crystal; space group; expt.; method; remark; result
Ag2 Ba1 Sn1 Zn1; No. 44; -; PET-OMat-S (machine-learned potential); -; "Hill-averaged shear modulus G_H 12.37 GPa; Hill Young's modulus E_H 34.01 GPa; Hill-averaged Poisson ratio 0.375; v_L (polycrystal) 2.979 km/s; polycrystalline shear wave velocity 1.334 km/s; Debye temperature from elastic wave velocities 151.9 K"
Ca1 Mn1 P2 Rh1; No. 119; -; MACE-MPA-0 (machine-learned potential); -; "Hill-averaged shear modulus G_H 61.03 GPa; Hill Young's modulus E_H 148.3 GPa; elastic stiffness coefficient c11 210.3 GPa; elastic stiffness coefficient c12 43.58 GPa; elastic stiffness coefficient c13 52.66 GPa; elastic stiffness coefficient c33 101.7 GPa"
Al1 O4 Sc1 Zn1; No. 160; -; DFT (PBEsol); -; "Hill-averaged shear modulus G_H 70.85 GPa; Hill Young's modulus E_H 188.6 GPa; elastic stiffness coefficient c11 284.5 GPa; elastic stiffness coefficient c12 138.6 GPa; elastic stiffness coefficient c13 130.8 GPa"
Au1 In6 Pd3 Pt2; No. 71; -; PET-OMat-S (machine-learned potential); -; "Hill-averaged shear modulus G_H 25.25 GPa; Hill Young's modulus E_H 70.22 GPa; highest zone-center phonon frequency of the computed cell 154.8 cm-1; mixing energy relative to PdPtIn2 and PdAuIn2 in the Fm-3m structure -1.049 meV per atom; Hill-averaged Poisson ratio 0.390; v_L (polycrystal) 3.437 km/s"
PdCu2Sn4; R-3m; -; SevenNet-0 (machine-learned potential); -; "Hill-averaged shear modulus G_H 13.64 GPa; Hill Young's modulus E_H 38.47 GPa; elastic stiffness coefficient c11 90.67 GPa; elastic stiffness coefficient c12 67.66 GPa; elastic stiffness coefficient c13 63.78 GPa; elastic stiffness coefficient c33 75.27 GPa"
Hg1 Te5 Zn4; No. 82; -; Stillinger-Weber (force field); -; "Hill-averaged shear modulus G_H 18.93 GPa; Hill Young's modulus E_H 50.49 GPa; elastic stiffness coefficient c11 73.25 GPa; elastic stiffness coefficient c12 37.99 GPa; elastic stiffness coefficient c13 40.47 GPa; elastic stiffness coefficient c33 70.89 GPa"
wurtzite gallium nitride; -; shear modulus 120 GPa (isotropic average), Young's modulus 295 GPa (nanoindentation), C11 390 GPa (single crystal, 300 K), C12 141 GPa (wurtzite, 300 K), C13 106 GPa (wurtzite, single crystal, bulk); r2SCAN meta-GGA; -; "Hill-averaged shear modulus G_H 112.3 GPa; Hill Young's modulus E_H 282.4 GPa; elastic stiffness coefficient c11 355.2 GPa; elastic stiffness coefficient c12 133.3 GPa; elastic stiffness coefficient c13 92.13 GPa"
Br1 H4 I1 Rb6; No. 12; -; DFT (PBEsol); -; "Hill-averaged shear modulus G_H 7.03 GPa; Hill Young's modulus E_H 17.43 GPa; Hill-averaged Poisson ratio 0.241; v_L (polycrystal) 2.567 km/s; polycrystalline shear wave velocity 1.500 km/s"
CuHg2InS4; Cm; -; r2SCAN meta-GGA; -; "Hill-averaged shear modulus G_H 19.32 GPa; Hill Young's modulus E_H 52.44 GPa; Hill-averaged Poisson ratio 0.357; v_L (polycrystal) 3.729 km/s; polycrystalline shear wave velocity 1.759 km/s; Debye temperature from elastic wave velocities 205.7 K"
Au4 Mg2 S5 Se3; No. 1; -; PET-OMat-S (machine-learned potential); -; "Hill-averaged shear modulus G_H 24.15 GPa; Hill Young's modulus E_H 62.88 GPa; highest zone-center phonon frequency of the computed cell 342.1 cm-1; mixing energy relative to MgAu2Se4 and MgAu2S4 in the I41/a structure 2.235 meV per atom; Hill-averaged Poisson ratio 0.302; v_L (polycrystal) 3.492 km/s"
As1 Be1 Rb1; No. 187; -; DFT (PBEsol); -; "Hill-averaged shear modulus G_H 29.88 GPa; Hill Young's modulus E_H 72.00 GPa; elastic stiffness coefficient c11 111.7 GPa; elastic stiffness coefficient c12 27.30 GPa; elastic stiffness coefficient c13 7.53 GPa"
Be1 K1 P1; No. 187; -; DFT (PBEsol); -; "Hill-averaged shear modulus G_H 36.07 GPa; Hill Young's modulus E_H 86.54 GPa; elastic stiffness coefficient c11 139.2 GPa; elastic stiffness coefficient c12 32.43 GPa; elastic stiffness coefficient c13 8.08 GPa"
Mo1 Pt4; No. 87; -; PET-OMat-S (machine-learned potential); -; "Hill-averaged shear modulus G_H 100.2 GPa; Hill Young's modulus E_H 266.2 GPa; elastic stiffness coefficient c11 366.6 GPa; elastic stiffness coefficient c12 188.4 GPa; elastic stiffness coefficient c13 214.1 GPa; elastic stiffness coefficient c33 354.6 GPa"
Cd1 Te6 Zn5; No. 160; -; Stillinger-Weber (force field); -; "Hill-averaged shear modulus G_H 20.32 GPa; Hill Young's modulus E_H 53.72 GPa; elastic stiffness coefficient c11 81.93 GPa; elastic stiffness coefficient c12 38.14 GPa; elastic stiffness coefficient c13 33.74 GPa; elastic stiffness coefficient c33 78.06 GPa"
Ge2 O7 Sr1 Zr1; No. 5; -; SevenNet-l3i5 (machine-learned potential); -; "Hill-averaged shear modulus G_H 44.82 GPa; Hill Young's modulus E_H 118.5 GPa; Hill-averaged Poisson ratio 0.322; v_L (polycrystal) 6.124 km/s; polycrystalline shear wave velocity 3.138 km/s; Debye temperature from elastic wave velocities 429.5 K"
Ga1 Y2 Zn1; No. 38; -; PET-MAD-S 1.6 (machine-learned potential); -; "Hill-averaged shear modulus G_H 24.09 GPa; Hill Young's modulus E_H 63.51 GPa; Hill-averaged Poisson ratio 0.318; v_L (polycrystal) 4.074 km/s; polycrystalline shear wave velocity 2.103 km/s; Debye temperature from elastic wave velocities 243.5 K"
Cd1 S5 Se1 Zn5; No. 156; -; PET-OMAD-S (machine-learned potential); -; "Hill-averaged shear modulus G_H 28.87 GPa; Hill Young's modulus E_H 76.10 GPa; elastic stiffness coefficient c11 109.1 GPa; elastic stiffness coefficient c12 53.59 GPa; elastic stiffness coefficient c13 42.07 GPa; elastic stiffness coefficient c33 133.8 GPa"
Cs2NaInBr4; P2/m; -; SevenNet-l3i5 (machine-learned potential); -; "Hill-averaged shear modulus G_H 6.02 GPa; Hill Young's modulus E_H 15.60 GPa; Hill-averaged Poisson ratio 0.296; v_L (polycrystal) 2.397 km/s; polycrystalline shear wave velocity 1.289 km/s; Debye temperature from elastic wave velocities 123.8 K"
Cd5 S3 Te2; No. 119; -; PET-OMAD-S+D3(BJ) (machine-learned potential); -; "Hill-averaged shear modulus G_H 14.28 GPa; Hill Young's modulus E_H 39.48 GPa; elastic stiffness coefficient c11 82.61 GPa; elastic stiffness coefficient c12 37.10 GPa; elastic stiffness coefficient c13 50.23 GPa; elastic stiffness coefficient c33 62.06 GPa"
Ga4TeS3Se2; Cm; -; PET-OMat-S (machine-learned potential); -; "Hill-averaged shear modulus G_H 15.79 GPa; Hill Young's modulus E_H 38.95 GPa; highest zone-center phonon frequency of the computed cell 342.7 cm-1; Hill-averaged Poisson ratio 0.234; v_L (polycrystal) 3.417 km/s; polycrystalline shear wave velocity 2.015 km/s"
Tl2Ga2STe3; P3m1; -; rVV10; -; "Hill-averaged shear modulus G_H 11.49 GPa; Hill Young's modulus E_H 30.01 GPa; elastic stiffness coefficient c11 51.22 GPa; elastic stiffness coefficient c12 17.77 GPa; elastic stiffness coefficient c13 13.47 GPa; elastic stiffness coefficient c33 42.02 GPa"
Ir1 Mn5; No. 12; -; MACE-MPA-0 (machine-learned potential); not the ground state; "Hill-averaged shear modulus G_H 97.60 GPa; Hill Young's modulus E_H 243.9 GPa; Hill-averaged Poisson ratio 0.250; v_L (polycrystal) 5.204 km/s; polycrystalline shear wave velocity 3.006 km/s; Debye temperature from elastic wave velocities 434.4 K"
SrAu5; F-43m; -; DFT (PBEsol); -; "Hill-averaged shear modulus G_H 32.77 GPa; Hill Young's modulus E_H 89.77 GPa; elastic stiffness coefficient c11 149.0 GPa; elastic stiffness coefficient c12 97.96 GPa; elastic stiffness coefficient c44 38.74 GPa; directionally averaged bare plasma frequency 4.246 eV"
Ba2SiS4 (barium thiosilicate); No. 11; -; DFT (PBEsol); -; "Hill-averaged shear modulus G_H 18.36 GPa; Hill Young's modulus E_H 46.37 GPa; Hill-averaged Poisson ratio 0.263; v_L (polycrystal) 3.808 km/s; polycrystalline shear wave velocity 2.160 km/s; Debye temperature from elastic wave velocities 241.4 K"